First-principles data

At the optB88-vdW level, tetragonal Mg$_{2}$PbSiSb$_{4}$ [I-4, No. 82] (-1.6% biaxial strain in the (001) plane) shows an energy relative to the unstrained structure of 2.498 meV atom⁻¹ and a mean in-plane normal stress in the tension-positive convention of -0.743 GPa.
According to PET-MAD-S 1.6 (machine-learned potential), rhombohedral Mo$_{2}$O$_{3}$ (molybdenum sesquioxide) [R-3c, No. 167] (+1% uniaxial strain along [11-20]) has a lowest optical-branch frequency at the BZ center (negative for an imaginary mode) of 198.2 cm-1.
At the PET-OMAD-S (machine-learned potential) level, Ga4Al3As7 [R3m] shows an arithmetic mean of the Voigt and Reuss shear moduli of 36.95 GPa, a polycrystalline Young's modulus (Hill) of 93.25 GPa, a Poisson's ratio (Voigt–Reuss–Hill average) of 0.262, a H$_{V}$ (empirical estimate) of 5.580 GPa, a polycrystalline longitudinal elastic wave velocity v$_{l}$ of 4.989 km/s and a speed of sound (shear waves, polycrystal) of 2.834 km/s.
According to SG4, tetragonal MgAg$_{2}$SiTe$_{4}$ [I-42m, No. 121] (-2% biaxial strain in the (100) plane) has a lowest optical-branch frequency at the BZ center (negative for an imaginary mode) of 14.29 cm-1.
According to r2SCAN+rVV10, tetragonal MgIn$_{2}$SnS$_{4}$ [I-42m, No. 121] (remark: doubtful: the gap is so narrow that the bands may be inverted) has an electron band mass of 0.29 m_e.
At the r²SCAN level, tetragonal Ir$_{2}$CoNi [I-4m2, No. 119] (remark: doubtful: a missing or small moment may come from starting with too little spin, or none) shows a lowest optical-branch frequency at the BZ center (negative for an imaginary mode) of 152.6 cm-1.
According to evGW0@r2SCAN, rhombohedral YScIn$_{2}$N$_{4}$ [R-3m, No. 166] (at 15 GPa) has a calculated E$_{gap}$ of 3.0 eV.
At the MACE-MPA-0 (machine-learned potential) level, rhombohedral Cd$_{5}$Se$_{3}$Te$_{2}$ [R3m, No. 160] shows a formation energy per atom of -0.6 eV per atom.
According to r2SCAN+rVV10, CaMgVI6 [P312] (+2% biaxial strain in the (0001) plane, other dimensions held) has a net magnetic moment μ of 0.3 Bohr magnetons per atom.
At the r²SCAN level, orthorhombic MoAlB$_{4}$ [Immm, No. 71] shows an electron-phonon coupling constant λ of 0.658 and a 300 K electron mean free path of 4.675 nm.
At the PET-OMat-S (machine-learned potential) level, rhombohedral CsAcSeTe [R3m, No. 160] shows a formation energy per atom of -1.7 eV per atom.
At the GGA-PBEsol level, hexagonal YNb$_{2}$B$_{6}$ [P6/mmm, No. 191] shows a bulk elastic modulus of 255 GPa.
According to SevenNet-0 (machine-learned potential), tetragonal Ba$_{2}$CrTaSO$_{5}$ [I4mm, No. 107] (remark: not the ground state) has a bulk elastic modulus of 97 GPa.
At the B1WC level, NaAuO2 [C2/m] shows a calculated minimum direct band gap of 3.161 eV.
At the r²SCAN level, AlB2N3 [Imm2] shows an a of 2.724 angstrom, a cell parameter along the b axis of 8.176 angstrom, a lattice parameter c of 3.914 angstrom, a density of 3.452 g/cm3, an avg. NN distance r$_{NN}$ of 1.615 angstrom and a shortest B–neighbor distance in the first coordination shell of 1.572 angstrom.
According to HSE, orthorhombic V-W-Pt compound VWPt2 [Cmmm] has a calculated E$_{gap}$ of 0.0 eV.
According to r²SCAN, tetragonal Co$_{2}$RhAl$_{3}$ [P4/mmm, No. 123] (remark: without LO-TO splitting) has an ω$_{max}$(Γ) of 405 cm-1.
At the r²SCAN level, orthorhombic zinc monoarsenide shows a cell volume per atom of 19 Å^3/atom. In the lab, it shows a volume of 19.49 Å³/atom (300 K, diffraction).
At the PET-OMAD-S (machine-learned potential) level, tetragonal CsMgSb [P4/nmm, No. 129] shows a C$_{44}$ of 7.92 GPa, a Poisson's ratio (Voigt–Reuss–Hill average) of 0.247, a polycrystalline longitudinal elastic wave velocity v$_{l}$ of 2.816 km/s, a speed of sound (shear waves, polycrystal) of 1.632 km/s and a Debye temperature (elastic) of 164.6 K.
According to WC, tetragonal InAl$_{3}$P$_{4}$ [P-4m2, No. 115] (at 1 GPa) has a cell volume per atom of 21 Å^3/atom.
According to r²SCAN, orthorhombic Al$_{2}$NP [Pmn2$_{1}$, No. 31] (at 12 GPa) has a cell volume per atom of 13 Å^3/atom.
At the DD-r2SCANH+SOC level, SrSeF6 [C2/m] shows a calculated E$_{gap}$ of 8.5 eV.
At the HSE06+D3(BJ) level, trigonal Hf$_{3}$Zr$_{2}$S$_{6}$Se$_{4}$ [P3m1, No. 156] (at 0.5 GPa) shows a lowest optical-branch frequency at the BZ center (negative for an imaginary mode) of 17.70 cm-1.
At the GGA-PBEsol level, cubic MgTaNi$_{2}$ [Fm-3m, No. 225] shows an average DOS within approximately ±0.2 eV of the Fermi level of 0.865 states/eV per atom, a mean Fermi velocity ⟨v$_{F}$⟩ of 3.164 10⁵ m/s, an arithmetic mean of the Voigt and Reuss shear moduli of 67.11 GPa, a polycrystalline Young's modulus (Hill) of 178.0 GPa, a C$_{11}$ of 231.5 GPa and a C$_{12}$ of 140.1 GPa.
At the LAK level, trigonal NaRhTe$_{2}$ [P-3m1, No. 164] shows an electron band mass of 0.25 m_e.
According to HSE, monoclinic CuAgSn$_{2}$N$_{2}$O$_{2}$ [Pm, No. 6] has a formation energy per atom of -0.3 eV per atom.
At the PET-OMat-S (machine-learned potential) level, Co2NiAl3 [C2/m] (-4.5% biaxial strain in the (001) plane) shows an energy relative to the unstrained structure of 38.05 meV atom⁻¹ and a mean in-plane normal stress in the tension-positive convention of -11.77 GPa.
According to GGA-PBEsol, tetragonal V$_{2}$Pd [P4/nmm, No. 129] has a bulk elastic modulus of 201 GPa.
At the v2-sregTM level, tetragonal Cs$_{2}$MgH$_{4}$ [I4/mmm, No. 139] (+0.8% uniaxial strain along [100]) shows a calculated minimum direct band gap of 3.241 eV.
At the DFT-LDA level, monoclinic I (iodine) [P2/c, No. 13] (+2% biaxial strain in the (001) plane) shows an energy relative to the unstrained structure of 1.099 meV atom⁻¹ and a mean in-plane normal stress in the tension-positive convention of 0.235 GPa.
At the GGA-PBEsol level, tetragonal Zr$_{2}$CuAl$_{2}$ [P4/mbm, No. 127] shows an average DOS within approximately ±0.2 eV of the Fermi level of 0.490 states/eV per atom.
According to GGA-PBEsol, rhombohedral CsNaLiSb [R3m, No. 160] (remark: without LO-TO splitting) has an ω$_{max}$(Γ) of 295 cm-1.